Calculated properties

Formula  Symmetry  Functional  Remark  Cell volume per atom [Å^3/atom]  experimental value
TaNbCSe2  P3m1, No. 156  rev-vdW-DF2  -  17  -
SbAlTe3  P21/m  r²SCAN  -  37  -
ZrNi4P2  P42/mnm  GGA-PBEsol  -  12  -
NiMoO4  Cmcm  PET-OMat-S (machine-learned potential)  -  13  -
Rh2Cu5NiPd4  I4mm, No. 107  PET-OMat-S (machine-learned potential)  -  13  -
Cd2Pb3Sn3S8  Pmm2, No. 25  PET-OMat-S (machine-learned potential)  -  25  -
Sc6AgTe2  P-62m, No. 189  PET-OMat-S (machine-learned potential)  -  23  Sc6AgTe2 (Pnma): volume 23.34 Å³/atom (diffraction)
Y4Hf3  I4/mmm, No. 139  HSE  -  28  -
rhombohedral NaN3  -  r²SCAN  -  14  -
Hf3TiV2Si4Ge2  Pmm2, No. 25  GGA-PBEsol  -  15  -
InGa3N2As2  R3m, No. 160  GGA-PBEsol  -  18  -
Sr4Cu4SOSe2F4  I4mm, No. 107  HSE  -  17  -
ilmenite-type NiTiO3  -  HSE  not the ground state  10  volume 10.08 Å³/atom (diffraction)
VCr3Ru4  Im-3m, No. 229  r²SCAN  -  13  -
Cu4Ge  I4/m, No. 87  r²SCAN  -  12  -
Y9Al3SO2  P-3m1, No. 164  r²SCAN  -  23  -
La4B2N5  C2/m, No. 12  SevenNet-l3i5 (machine-learned potential)  -  15  -
PtAuCuIn  I-4m2, No. 119  r²SCAN  -  16  -
Cd2Hg2ZnSe5  Cm, No. 8  GGA-PBEsol  -  27  -
GdGa2  P6/mmm, No. 191  MACE-MPA-0 (machine-learned potential)  -  22  volume 21.30 Å³/atom (diffraction)
RbLi2AcBiSb  C2/m, No. 12  GGA-PBEsol  -  32  -
LaPt2Ga  P6_3/mmc, No. 194  PET-OMAD-S (machine-learned potential)  -  20  -
Sr2PdIn2Sn4  I4/mmm, No. 139  r²SCAN+D3(BJ)-ATM  -  27  -
ScZrTiAl  P4/nmm  GGA-PBEsol  -  19  -